{"formula": "Au8 Ni1", "sg": "I4/mmm, #139", "case": "+2% strain applied along the [100] axis", "xc": "EAM (force field)", "atomic volume [Å3/atom]": 16}
{"formula": "Hf1 Si3 Ti2", "sg": "C2, #5", "xc": "DFT-PBEsol", "atomic volume [Å3/atom]": 15}
{"formula": "B1 yttrium nitride", "case": "+0.8% biaxial strain parallel to (110)", "xc": "DFT-PBEsol", "atomic volume [Å3/atom]": 14, "experiment": "unstrained YN (Fm-3m): volume 14.50 Å³/atom (diffraction)"}
{"formula": "Ag1 Ir8", "sg": "I4/mmm, #139", "xc": "GFN1-xTB (tight binding)", "atomic volume [Å3/atom]": 16}
{"formula": "CsRbHgTe", "sg": "P-43m", "xc": "DFT (r2SCAN)", "atomic volume [Å3/atom]": 43}
{"formula": "Ca2PtAu", "sg": "Amm2", "xc": "optB88-vdW", "atomic volume [Å3/atom]": 24}
{"formula": "Ga2 Ge1 Te4", "sg": "I-4m2, #119", "xc": "PET-OMAD-S (machine-learned potential)", "atomic volume [Å3/atom]": 27}
{"formula": "Al1 Cu1 Rh2", "sg": "P2/m, #10", "xc": "MACE-MPA-0 (machine-learned potential)", "atomic volume [Å3/atom]": 14}
{"formula": "Se8 Sn3 V1", "sg": "P-3m1, #164", "xc": "r2SCAN+D3(BJ)", "atomic volume [Å3/atom]": 25}
{"formula": "PbZn4S3Se2", "sg": "I4mm", "xc": "DFT-PBEsol", "atomic volume [Å3/atom]": 20}
{"formula": "B1 Ni2 Rh4 Ti2", "sg": "I4/mmm, #139", "xc": "DFT (r2SCAN)", "atomic volume [Å3/atom]": 13}
{"formula": "distrontium iridium tetroxide (Sr2IrO4)", "sg": "P4/mmm, #123", "xc": "SevenNet-0 (machine-learned potential)", "atomic volume [Å3/atom]": 17, "experiment": "Sr2IrO4 (I41/acd): volume 13.89 Å³/atom (diffraction)"}
{"formula": "Cu4 Ga4 Hf1 Pd4 Ti2 Zr1", "sg": "I-42m, #121", "xc": "DFT-PBEsol", "atomic volume [Å3/atom]": 15}
{"formula": "Al5 Au1 Mo1 Ti1", "sg": "Pmm2, #25", "xc": "DFT (r2SCAN)", "atomic volume [Å3/atom]": 15}
{"formula": "Bi1 In2 Sb1", "sg": "P2_1/m, #11", "xc": "MACE-MPA-0 (machine-learned potential)", "atomic volume [Å3/atom]": 31}
{"formula": "SrBiO3", "sg": "P21/c", "case": "-1.5% biaxial strain in the (010) plane", "xc": "DFT (r2SCAN)", "atomic volume [Å3/atom]": 15, "experiment": "unstrained SrBiO3 (P21/c): volume 15.38 Å³/atom (diffraction)"}
{"formula": "Ni2Cu2Al3", "sg": "I4mm", "case": "-2.4% biaxial strain in the (001) plane", "xc": "r2SCAN+rVV10", "atomic volume [Å3/atom]": 12}
{"formula": "Fe3 Si1 U2", "sg": "P6_3/mmc, #194", "xc": "DFT (LDA)", "atomic volume [Å3/atom]": 13}
{"formula": "Mo2 S1 Se3", "sg": "P3m1, #156", "case": "+3% biaxial strain parallel to (0001)", "xc": "GFN1-xTB (tight binding)", "remark": "doubtful: it relaxed to a cell whose proportions differ from the given one's by over 8%", "atomic volume [Å3/atom]": 21}
{"formula": "tantalum phosphide (TaP)", "sg": "Fm-3m, #225", "xc": "PET-OMat-S (machine-learned potential)", "atomic volume [Å3/atom]": 16}
{"formula": "rhombohedral ScCuO2", "xc": "PET-MAD-S 1.6 (machine-learned potential)", "atomic volume [Å3/atom]": 13, "experiment": "volume 12.75 Å³/atom (diffraction)"}
{"formula": "Br1 Cs2 F3 Pd1", "sg": "Amm2, #38", "case": "-2.25% biaxial strain parallel to (001)", "xc": "DFT-PBEsol", "atomic volume [Å3/atom]": 25}
{"formula": "demicheleite-(Cl) (bismuth sulfochloride)", "sg": "Pnma, #62", "xc": "r2SCAN+D4", "atomic volume [Å3/atom]": 26, "experiment": "volume 25.33 Å³/atom (diffraction)"}
{"formula": "Ag1 Mn1 Pd4", "sg": "P-1, #2", "xc": "MACE-MPA-0 (machine-learned potential)", "atomic volume [Å3/atom]": 16}